{"formula": "rhombohedral GeSb2Te4", "sg": "R-3m", "experimental value": "formation enthalpy = -79.14 kJ/mol (layered tetradymite-like, 298 K, silver-saturated, extrapolated from 455-505 K, EMF of galvanic cells)", "xc": "DFT-PBEsol", "enthalpy of formation [eV atom⁻¹]": -0.01}
{"formula": "Pd5InAs", "sg": "P4/mmm", "case": "neutral In-on-As antisite, 28-atom cell", "xc": "DFT-PBE", "mean outward relaxation of the nearest neighbours around the defect [Å]": 0.106, "maximum atomic displacement in the host lattice [Å]": 0.108}
{"formula": "monoclinic CoNiSi4", "sg": "C2/m", "case": "neutral silicon on the cobalt site, 36-atom supercell, referenced to the pure elements", "xc": "DFT-PBE", "formation enthalpy [eV]": 3.38}
{"formula": "B2 IrAl", "case": "cadmium incorporated on the aluminum sublattice, 1 of 16 replaced", "xc": "RPBE", "electronic DOS in a window of about ±0.4 eV centered on the Fermi energy [states/eV per atom]": 0.196}
{"formula": "Nb2CN", "sg": "P-6m2", "case": "(11-20) surface, 8.9 Å film", "xc": "DFT-PBEsol", "mean nearest-neighbour distance [Å]": 2.138, "separation of the film's two opposite outermost atomic planes [Å]": 7.255, "shortest nearest-neighbor distance [Å]": 2.022}
{"formula": "Cr2SbTe", "sg": "P-6m2", "case": "(11-20) surface, 8.0 Å film", "xc": "DFT (LDA)", "net magnetic moment μ [μ_B/atom]": 1.51}
{"formula": "Bi3SbTe6", "case": "tin incorporated on the bismuth sublattice (site 2 of 3) in a sheet, 1 of 6 replaced", "xc": "DFT-HSE06", "calculated max. energy gap near E_F [eV]": 0.626, "calculated highest occupied to lowest unoccupied eigenvalue gap [eV]": 0.000}
{"formula": "Al", "case": "(110) film, about 7 Å thick, with Fe for the outermost Al", "xc": "DFT-PBEsol", "electronic DOS in a window of about ±0.2 eV centered on the Fermi energy [states/eV per atom]": 0.953, "spin polarization ratio near the Fermi energy [%]": -43.85, "maximum atom-resolved spin moment [Bohr magnetons]": 1.221}
{"formula": "orthorhombic SnO", "sg": "Pmn2_1", "case": "two-dimensional crystal, 4 monolayers", "experimental value": "SnO (P4/nmm): ionisation energy = 4.65 eV (film, p-type, measured in air, photoelectron spectroscopy in air)", "xc": "rVV10", "ionization energy [eV]": 5.09}
{"formula": "orthorhombic Sr2Ca2SiGe", "sg": "Pmn2_1", "case": "(100) surface, thickness t = 4.9 Å", "xc": "DFT-PBE", "remark": "doubtful: it includes the strain energy of another functional's geometry", "specific surface energy [J m⁻²]": 0.56}
{"formula": "monoclinic PdPTe", "sg": "Cm", "case": "neutral interstitial hydrogen, 24-atom host supercell", "xc": "DFT (LDA)", "maximum atomic displacement in the host lattice [Å]": 0.532}
{"formula": "orthorhombic VCoSi", "sg": "Pnma", "experimental value": "volume = 12.23 Å³/atom (293 K, diffraction)", "xc": "PET-OMAD-S (machine-learned potential)", "volume per atom [Å³/atom]": 11.7}
{"formula": "cubic Zn4SO3", "sg": "P-43m", "case": "neutral missing oxygen atom, 32-atom supercell, referenced to the pure elements", "xc": "SevenNet-0 (machine-learned potential)", "formation enthalpy [eV]": 3.81}
{"formula": "orthorhombic MoP2", "sg": "Cmc2_1", "case": "(010) surface, thickness t = 22.5 Å", "xc": "DFT-r2SCAN", "work function φ [eV]": 4.90}
{"formula": "covellite CuS", "sg": "P63/mmc", "xc": "BLYP", "electronic DOS in a window of about ±0.4 eV centered on the Fermi energy [states/eV per atom]": 0.371}
{"formula": "orthorhombic Na3BiO4", "sg": "Cmmm", "case": "nitrogen incorporated on the oxygen sublattice (6-fold site), doped with 25% nitrogen, biaxially strained by -0.8% in the ordered crystal's own (001) plane", "xc": "DFT-PBEsol", "a [Å]": 6.659, "unit-cell edge length b [Å]": 9.331, "lattice parameter c [Å]": 3.353, "average nearest-neighbor distance at the 6-coordinate dopant site [Å]": 2.385, "ΔV_atom/V_atom [%]": 0.995}
{"formula": "cubic BaCl2", "case": "(111) surface, thickness t = 12.5 Å", "xc": "DFT (LDA)", "specific surface energy [J m⁻²]": 0.27}
{"formula": "trigonal TaMoN2", "sg": "P3m1", "case": "neutral interstitial hydrogen, 32-atom supercell, referenced to the pure elements", "xc": "PET-OMat-S (machine-learned potential)", "formation enthalpy [eV]": 1.79}
{"formula": "Au", "sg": "Fm-3m", "case": "Co substituting for Au, 1 in 27", "xc": "vdW-DF", "electronic DOS in a window of about ±0.4 eV centered on the Fermi energy [states/eV per atom]": 0.422, "spin polarization ratio near the Fermi energy [%]": -23.02, "net spin magnetisation per cell [Bohr magnetons]": 2.012, "maximum atom-resolved spin moment [Bohr magnetons]": 1.916}
{"formula": "tetragonal Li3Cl2Br", "sg": "I4/mmm", "xc": "PBEsol+D3(BJ)", "elastic stiffness coefficient c44 [GPa]": 24.88, "Poisson's ratio ν_H in the Hill approximation": 0.217, "polycrystalline longitudinal sound velocity [km s⁻¹]": 4.979, "aggregate shear-wave velocity V_S [km s⁻¹]": 2.992, "elastic-constant Debye temperature T_D [K]": 386.1}
{"formula": "monoclinic ordered In0.4Al0.6Sb", "sg": "Cm", "case": "neutral native indium interstitial, 30-atom host supercell", "xc": "r2SCAN+D4", "calculated max. energy gap near E_F [eV]": 0.706, "calculated highest occupied to lowest unoccupied eigenvalue gap [eV]": 0.000}
{"formula": "CoNi3Si4", "case": "(100) surface slab, ~8 Å thick, indexed on the ordered crystal's axes, outermost Si replaced by Sn", "xc": "DFT-PBE", "electronic DOS in a window of about ±0.2 eV centered on the Fermi energy [states/eV per atom]": 0.393}
{"formula": "rhombohedral CdCl2", "sg": "R-3m", "case": "two-dimensional crystal, 3 monolayers", "xc": "PBE+D3(BJ)", "cleavage energy [J m⁻²]": 0.20}
{"formula": "orthorhombic Ga4AsBi3", "sg": "Amm2", "case": "selenium incorporated on the arsenic sublattice, 1 of 4 replaced", "xc": "revPBE", "electronic DOS in a window of about ±0.4 eV centered on the Fermi energy [states/eV per atom]": 0.154}